Computed values

[r2SCAN] hexagonal CaNi3In2 (P6/mmm, no. 191): density = 7.10 g/cm³, energy above competing phases = 59 meV/atom, cohesive energy = 3.71 eV/atom, states at Fermi level = 0.45 per eV per atom
[r2SCAN] tetragonal Re2OsAl4Si2 (P4/mmm, no. 123): bulk modulus = 216 GPa
[HSE06] K3ZnPH2 (R3m): calculated band gap = 2.06 eV
[r2SCAN+rVV10] orthorhombic Sb4O4(SO4)(OH)2 (Pca2_1, no. 29): energy of formation = -1.41 eV/atom
[r2SCAN] tetragonal Cu3MnFeS4 (I-42m, no. 121): energy above competing phases = 63 meV/atom, cohesive energy = 3.99 eV/atom, states at Fermi level = 0.34 per eV per atom
[r2SCAN] trigonal Ti4Al3C2 (P3m1, no. 156): volume = 14.2 Å³/atom
[r2SCAN+U] orthorhombic Ni9O10 (Cmmm, no. 65): net moment = 0.00 μB/atom
[r2SCAN+U] orthorhombic TlFeCrF6 (Imma, no. 74) (remark: the magnetic order is undecided): net moment = 0.00 μB/atom
[r2SCAN+U] tetragonal Li4Ni3O3F4 (I4/mmm, no. 139): volume = 8.7 Å³/atom
[r2SCAN+U] Mg2Cr(PO4)2 (P-1): energy of formation = -2.71 eV/atom
[r2SCAN] tetragonal FeBe3 (P-4m2, no. 115): net moment = 0.00 μB/atom
[r2SCAN] VNi6Be (P4/mmm): volume = 10.3 Å³/atom
[r2SCAN] orthorhombic IrS2 (Pbcn, no. 60): energy of formation = -0.41 eV/atom; vs measured: IrS2 (Pnma): formation enthalpy = -144.8 kJ/mol (298 K)
[r2SCAN] triclinic LiGd2MoO6 (P-1, no. 2): density = 6.77 g/cm³, energy above competing phases = 27 meV/atom, cohesive energy = 6.23 eV/atom
[r2SCAN] orthorhombic LaAgAu (Imm2, no. 44): energy of formation = -0.62 eV/atom
[an independent-particle absorption spectrum (r2SCAN, shifted to G0W0's gap)] beta-Ca3N2, gap: G0W0, wavelength: 589, thickness: 500: calculated height of the onset of absorption above the band gap = 0.10 eV, refractive index at 589 nm = 2.71, birefringence at 589 nm = 0.509
[PBE] monoclinic Rb2LaUSe4 (P2/m, no. 10): net moment = 0.38 μB/atom
[PBEsol+DMFT at 600 K] cubic Ba2MnTeO6 (Fm-3m, no. 225): magnetic ions' share of the states at the poorer edge of that gap = 0.0 %
[r2SCAN] orthorhombic LiMnTe2 (Pnnm, no. 58): self-consistent bound on the energy product in r2SCAN = 46 kJ/m³, magnetisation μ0M in r2SCAN = 0.48 T
[r2SCAN+rVV10] tetragonal MgMn4Se5 (I-4, no. 82): gain of a non-collinear order over the lowest collinear one = 6.6 meV per magnetic atom, gain of a non-collinear order with the crystal held = 6.2 meV per magnetic atom, gain of a non-coplanar order over the lowest flat or collinear one = 0.0 meV per magnetic atom, gain of the lowest order found, collinear or not, over the try's own = 6.6 meV per magnetic atom, angle between the nearest spins that lie on no one line = 131 °, net moment per magnetic atom with spins free to turn = 0.00 μB
[HSE06] tetragonal PH4Br (P4/nmm, no. 129): calculated least direct gap = 5.43 eV
[r2SCAN+U] orthorhombic VHPO4 (Cmc2_1, no. 36): volume = 10.1 Å³/atom
[r2SCAN] trigonal NaBiHgF6 (P3, no. 143): shear modulus = 31.3 GPa, Young's modulus = 84 GPa
[PBE] hexagonal LaPtPb (P-62m, no. 189): net moment = 0.00 μB/atom
[HSE06] Na6O(SeO4)2 (Fm-3m): calculated band gap = 3.31 eV
[r2SCAN] orthorhombic BaGa2 (Imma, no. 74): volume = 25.8 Å³/atom
[PBE] triclinic CaY2SnO6 (P1, no. 1): density = 4.91 g/cm³, energy above competing phases = -5 meV/atom, cohesive energy = 6.13 eV/atom
[r2SCAN] tetragonal RbMn2PTe (I4mm, no. 107): energy of formation = -0.79 eV/atom
[r2SCAN, harmonic] hexagonal LaRh3ZnSi (P-6m2, no. 187), element: La: lowest optical phonon at Γ (negative if imaginary) by r2SCAN = 47 cm⁻¹, highest phonon at Γ without the LO shift by r2SCAN = 372 cm⁻¹, lowest phonon among the waves that double the cell (negative if imaginary) by r2SCAN = -17 cm⁻¹, most imaginary phonon (negative, or 0 if there is none) by r2SCAN = -17 cm⁻¹, top of the phonon spectrum by r2SCAN = 402 cm⁻¹
[r2SCAN] tetragonal Li10Co2O7 (I-4m2, no. 119): density = 3.00 g/cm³, energy above competing phases = 63 meV/atom, cohesive energy = 4.16 eV/atom
[r2SCAN+U] tetragonal Sr5LaFeO8 (I4mm, no. 107): calculated band gap = 2.58 eV
[r2SCAN] monoclinic Sr2Sb2O2Se3 (C2/c, no. 15): volume = 25.1 Å³/atom; vs measured: Sr2Sb2O2Se3 (P21/c): volume = 24.05 Å³/atom (295 K, diffraction)